Simulation summary

- Al2Mg6La (No. 123): SCAN electronic density of states near the Fermi level (within about 0.2 eV) 0.369 states/eV per atom
- rutile IrO2: DFT (PBEsol) resistivity ρ at 300 K 7.9 μΩ·cm; vs measured: resistivity 30 μΩ cm (295 K)